Crystal; Symmetry; System; Functional; Remark; Result; lab value
LuInSe2; R3m; +0.5% biaxial strain in the (0001) plane; DFT (PBEsol); without LO-TO splitting; highest Γ-point phonon frequency 163 1/cm; -
SrZnO2; R-3m, #166; (0001) plane strained biaxially by -2.4%; HLE17; -; computed band-gap energy 3.15 eV; SrZnO2 (Pnma): band gap = 3.95 eV (nanostructure, optical absorption edge)
CaP; P-6m2, #187; -; OFR2; -; formation energy from the elements -1.15 eV per atom; -
Ga5PBi2Sb2; R3m, #160; -; PET-OMAD-S (machine-learned potential); -; "elastic constant C44 20.99 GPa; polycrystalline Poisson's ratio ν (Hill average) 0.290; longitudinal wave velocity of the polycrystalline aggregate 3.586 km/s; speed of sound (shear waves, polycrystal) 1.951 km/s; ΘD (elastic) 213.7 K"; -
HgZn3Se3Te; P3m1; -; HSE06 hybrid DFT; -; formation energy from the elements -0.64 eV per atom; -
AgPS; Pnma, #62; P = 1.5 GPa; HISS; -; computed minimum direct energy gap 1.448 eV; -
Cs2TaSCl5; I4mm, #107; -; N12; -; "ε∞ (isotropic average) 3.034; long-wavelength index of refraction (isotropic average) 1.742; birefringence (ne − no) 0.052"; -
mazorite (Ba3P2O8); -; +2.25% shear deformation between [1-100] and [11-20]; HSE06 hybrid DFT; -; computed minimum direct energy gap 7.057 eV; -
TaIr2Cu; I4/mmm, #139; -; OFR2; -; atomic volume 14.3 Å3/atom; -
SrMoO4; R-3m, #166; -; r2SCAN meta-GGA; -; atomic volume 12.1 Å3/atom; SrMoO4 (I41/a): volume = 14.64 Å³/atom (298 K, diffraction)
2H-CuAlO2; P63/mmc, #194; -; optB88-vdW; -; lowest zone-center optical phonon frequency (negative if imaginary) 72.38 1/cm; -
K5H4Cl; Immm, #71; -; DD-PBE0; -; computed band-gap energy 6.49 eV; -
WN2; Fd-3m; +2.4% biaxial strain in the (001) plane; DFT-LDA; -; atomic volume 25.1 Å3/atom; unstrained WN2 (R-3m): volume = 13.18 Å³/atom (diffraction)
AlN; F-43m; +2.4% shear strain between [001] and [110]; AM05; -; "elastic strain energy 3.396 meV/atom; σ_shear 4.325 GPa"; -
HfAuGa; F-43m; -; DFT (PBEsol); -; max. Γ phonon freq. (computed cell) 192.4 1/cm; -
Mg2SeTe; P3m1, #156; (0001) plane strained biaxially by -1.5%; B1WC; -; computed minimum direct energy gap 2.563 eV; -
CoSi; Pnma, #62; ε_[010] = +1%, uniaxial; r2SCAN meta-GGA; -; longest Co bond length in the first coordination shell 2.353 Å; -
Ta2Nb3VC6; P3m1, #156; -; HSEsol; -; electronic DOS in a window of about ±0.4 eV centered on the Fermi energy 0.304 states/eV per atom; -
AuSnAs; C2, #5; -; r2SCAN meta-GGA; -; "cell length a 7.813 Å; b-axis lattice constant 6.542 Å; lattice constant c 6.651 Å; crystallographic density Dx 8.601 g/cm³; mean NN distance 2.555 Å; average distance from Sn to its 4 nearest neighbors 2.703 Å"; -
MgSc2CSb; P4/mmm, #123; -; r2SCAN meta-GGA; without LO-TO splitting; highest Γ-point phonon frequency 593 1/cm; -
K2AlInTe4; I-42m, #121; -; DFT (PBEsol); -; formation energy from the elements -0.71 eV per atom; -
skippenite (Bi2Se2Te); R-3m; -1.5% biaxial strain in the (0001) plane; SCAN+rVV10; -; atomic volume 30.1 Å3/atom; unstrained Bi2Se2Te (R-3m): volume = 29.43 Å³/atom (diffraction)
BaRaCaSeO6; F-43m, #216; cell parameters taken from BaRaCaTeO6; r²SCAN+D3(BJ); -; "lowest zone-center optical phonon frequency (negative if imaginary) 95.86 1/cm; ε∞ (isotropic average) 3.880; long-wavelength index of refraction (isotropic average) 1.970; birefringence (ne − no) 0.000"; -
AgAlS2; P3m1, #156; (11-20) plane strained biaxially by -2.4%; r2SCAN meta-GGA; -; "elastic strain energy 11.92 meV/atom; mean in-plane stress (negative in compression) -4.389 GPa"; -